MACE-MPA-0+D3(BJ) (machine-learned potential) gives ZrHf₂SSe₅ [P3m1] (-0.8% biaxial strain in the (0001) plane) (remark: without LO-TO splitting) a top zone-centre optical mode of 309 cm^-1. r2SCAN predicts that α-Ti (remark: without LO-TO splitting) has a top zone-centre optical mode of 170 cm^-1. GFN1-xTB (tight binding) gives 4H-Cu [P6₃/mmc] (+1.5% uniaxial strain along [11-20]) (remark: without LO-TO splitting) a top zone-centre optical mode of 149 cm^-1. r2SCAN+D3(BJ)-ATM predicts that Au₂LiKS₂ [Amm2] (+1.6% biaxial strain in the (001) plane, other dimensions held) (remark: without LO-TO splitting) has a top zone-centre optical mode of 335 cm^-1. PBEsol predicts that ordered Sr₀.₅Ca₀.₅O [P-6m2] (on the lattice of BaCaO2) (remark: without LO-TO splitting) has a top zone-centre optical mode of 431 cm^-1. MACE-MPA-0 (machine-learned potential) predicts that Zn₅HgS₅Te [P3m1] (remark: without LO-TO splitting) has a top zone-centre optical mode of 314 cm^-1. optB88-vdW predicts that CuAu-ordered InCuSe₂ (+3% uniaxial strain along [001], other dimensions held) (remark: without LO-TO splitting) has a top zone-centre optical mode of 194 cm^-1. Experiment gives unstrained InCuSe2 (I-42d) a highest zone-centre phonon of 212 cm⁻¹ (unpolarised far-infrared reflectivity). PET-OMat-S+D3(BJ) (machine-learned potential) predicts that Li2GeO3 [Cmc21] (+0.5% biaxial strain in the (010) plane) (remark: without LO-TO splitting) has a top zone-centre optical mode of 772 cm^-1. PBE predicts that ordered Hf₀.₅Zr₀.₅N [P4/nmm] (remark: without LO-TO splitting) has a top zone-centre optical mode of 500 cm^-1. PET-OMat-S (machine-learned potential) gives ordered Cd₀.₅Zn₀.₅Te [P-4m2] (remark: without LO-TO splitting) a top zone-centre optical mode of 163 cm^-1. SevenNet-l3i5 (machine-learned potential) predicts that V₃MoO₈ [C2/m] (remark: without LO-TO splitting) has a top zone-centre optical mode of 793 cm^-1. MACE-MPA-0 (machine-learned potential) predicts that Al₂YLaO₆ [P-3m1] (remark: without LO-TO splitting) has a top zone-centre optical mode of 840 cm^-1. PET-MAD-S 1.6 (machine-learned potential) gives Cd₄SSeTe₂ [P2/m] (remark: without LO-TO splitting) a top zone-centre optical mode of 181 cm^-1. LDA predicts that HgCdSSe [R3m] (+0.8% uniaxial strain along [0001]) (remark: without LO-TO splitting) has a top zone-centre optical mode of 263 cm^-1. SevenNet-l3i5+D3(BJ) (machine-learned potential) predicts that SnHf₂SiO₈ [I-4m2] (remark: without LO-TO splitting) has a top zone-centre optical mode of 930 cm^-1. PET-OMat-S (machine-learned potential) gives Al₇SrKGe [P4mm] (remark: without LO-TO splitting) a top zone-centre optical mode of 346 cm^-1. vdW-DF-C09 predicts that InBNSb [P3m1] (remark: without LO-TO splitting) has a top zone-centre optical mode of 842 cm^-1. SevenNet-0 (machine-learned potential) predicts that Ag₃Ti [Pm-3m] (remark: without LO-TO splitting) has a top zone-centre optical mode of 206 cm^-1. PET-OMat-S (machine-learned potential) predicts that Mg₂HgSe₃ [P-3m1] (on the lattice of PbMg2Se3) (remark: without LO-TO splitting) has a top zone-centre optical mode of 265 cm^-1. PBEsol gives NbRbS₃ [Amm2] (remark: without LO-TO splitting) a top zone-centre optical mode of 411 cm^-1. Stillinger-Weber (force field) gives a sheet of MoSe2 (remark: without LO-TO splitting) a top zone-centre optical mode of 403 cm^-1. PBEsol gives β-TeO₃ (+2.25% shear strain between [0001] and [11-20]) (remark: without LO-TO splitting) a top zone-centre optical mode of 788 cm^-1. rVV10 gives TaOBr3 [C2/m] (remark: without LO-TO splitting) a top zone-centre optical mode of 785 cm^-1. PET-OMat-S (machine-learned potential) predicts that Al₂In₄P₃As₃ [Pmm2] (remark: without LO-TO splitting) has a top zone-centre optical mode of 386 cm^-1. PET-MAD-S 1.6 (machine-learned potential) predicts that AuHf₂ [I4/mmm] (+0.75% biaxial strain in the (001) plane) (remark: without LO-TO splitting) has a top zone-centre optical mode of 158 cm^-1. PBEsol predicts that TiZrPb₂O₆ [I4mm] (+0.75% biaxial strain in the (001) plane) (remark: without LO-TO splitting) has a top zone-centre optical mode of 795 cm^-1. Stillinger-Weber (force field) predicts that ordered Cd₀.₂Zn₀.₈S [I-4m2] (remark: without LO-TO splitting) has a top zone-centre optical mode of 464 cm^-1. PET-OMat-S+D3(BJ) (machine-learned potential) predicts that 3R-MoS₂ [R3m] (+3.6% uniaxial strain along [11-20]) (remark: without LO-TO splitting) has a top zone-centre optical mode of 447 cm^-1. In the lab, unstrained MoS2 (P63/mmc) shows a highest zone-centre phonon of 470 cm⁻¹ (300 K, infrared reflectivity). PBEsol predicts that wurtzite BAs (remark: without LO-TO splitting) has a top zone-centre optical mode of 702 cm^-1. As measured, BAs (zinc blende, F-43m) has a highest zone-centre phonon of 697.7 cm⁻¹ (single crystal, Raman spectroscopy). PET-OMat-S (machine-learned potential) predicts that CuPdP [P-62m] (remark: without LO-TO splitting) has a top zone-centre optical mode of 300 cm^-1. PET-MAD-S 1.6 (machine-learned potential) gives Sn₂KAsBr₂ [P-6m2] (+1.2% shear strain between [0001] and [11-20]) (remark: without LO-TO splitting) a top zone-centre optical mode of 189 cm^-1. PBE+D3(BJ) gives Ta2Mo2O11 [R-3m] (at 4 GPa) (remark: without LO-TO splitting) a top zone-centre optical mode of 1050 cm^-1.